tetragonal Fe3CoPt2 (space group No. 123) by GGA-PBE => magnetic moment 0.71 μB per atom
tetragonal Ni3PdS4 (space group No. 84) by r2SCAN meta-GGA => magnetic moment 0.00 μB per atom
trigonal RbBiMgPdO6 (space group No. 149) by PBEsol, Reuss's bound at 300 K => Reuss bulk modulus at 300 K by PBEsol 33.7 GPa
rhombohedral CrRh2VO6 (space group No. 146) by r2SCAN+U => volume 10.2 Å³ per atom
CsRh2Te2 (space group I4/mmm) by GGA-PBE => volume 28.3 Å³ per atom
orthorhombic KMgFeTe3 (space group No. 63) by r2SCAN meta-GGA => formation energy -0.73 eV per atom
rhombohedral Cu3Au3Ge (space group No. 166) by r2SCAN meta-GGA => bulk modulus 135 GPa
Na2Ba2OTe2 (space group P4/nmm) by r2SCAN+rVV10 => formation energy -1.88 eV per atom
tetragonal Pd2CoGa (space group No. 139) by r2SCAN meta-GGA => magnetic moment 0.53 μB per atom
MnVO3 (space group Pna21) by r2SCAN+U => volume 10.0 Å³ per atom
tetragonal KScBr4 (space group No. 88) by r2SCAN meta-GGA => formation energy -1.92 eV per atom
orthorhombic Ti2VSi6 (space group No. 70) by r2SCAN meta-GGA => density 4.33 g/cm³, energy above competing phases 20 meV/atom, cohesive energy 5.17 eV/atom, states at Fermi level 0.21 per eV per atom
tetragonal BaNH (space group No. 107) by r2SCAN+rVV10 => density 4.92 g/cm³, energy above competing phases -82 meV/atom, cohesive energy 3.91 eV/atom
hexagonal Ti3NiGa2 (space group No. 187) by r2SCAN meta-GGA => volume 15.2 Å³ per atom
anticotunnite Na2S by HSE06 hybrid DFT => computed least direct gap 3.23 eV
trigonal EuPO3 (space group No. 164) by r2SCAN+rVV10 (remark: the magnetic order is undecided) => magnetic moment 1.40 μB per atom
rhombohedral ZrNi3Au2 (space group No. 160) by r2SCAN meta-GGA => formation energy -0.35 eV per atom
orthorhombic RhO(OH) (space group No. 31) by GGA-PBE => magnetic moment 0.00 μB per atom
monoclinic InAlCl4 (space group No. 14) by r2SCAN+rVV10 => formation energy -1.61 eV per atom
Cu2HgS2 (space group C2) by r2SCAN meta-GGA => volume 19.7 Å³ per atom
cubic TiNb3Ru4 (space group No. 229) by GGA-PBE => formation energy -0.31 eV per atom
orthorhombic MnBO3 (space group No. 62) by GGA-PBE => density 3.99 g/cm³, energy above competing phases 67 meV/atom, cohesive energy 5.84 eV/atom, states at Fermi level 0.22 per eV per atom
Ca2MgP2 (space group P21/c) by r2SCAN meta-GGA => formation energy -1.20 eV per atom
rhombohedral Sc2Be17 (space group No. 166) by GGA-PBE => volume 9.4 Å³ per atom
orthorhombic CsFeOSe (space group No. 46) by HSE06 hybrid DFT => computed least direct gap 2.75 eV, density 4.64 g/cm³
hexagonal YPdAs (space group No. 186) by r2SCAN meta-GGA => shear modulus 42 GPa, Young's modulus 111 GPa
triclinic MoNCl3 (space group No. 2) by r2SCAN+D4 => volume 25.0 Å³ per atom; vs experimental value: volume 24.49 Å³/atom (diffraction)
tetragonal Cu2BeO3 (space group No. 119) by HSE06 hybrid DFT => largest atomic moment 0.70 μB, magnetisation 0.00 T, lead of parallel spins over the best other order -10 meV per magnetic atom
NaAgHgO2 (space group Cc), gap: HSE06, wavelength: 589, thickness: 500 by r2SCAN+rVV10 with independent particles and HSE06's gap => electronic permittivity by independent particles 5.82
Mg2MnH6 (space group I4/mmm) by r2SCAN meta-GGA => largest atomic moment 0.78 μB, magnetisation 0.17 T, size of the spin polarisation at Fermi level 100 %
orthorhombic RbTiCl4 (space group No. 63) by r2SCAN linear response, Monte Carlo => Néel temperature by linear response 34 K
monoclinic RbNaSb2O6 (space group No. 12) by r2SCAN+rVV10 => density 4.40 g/cm³, cohesive energy 4.24 eV/atom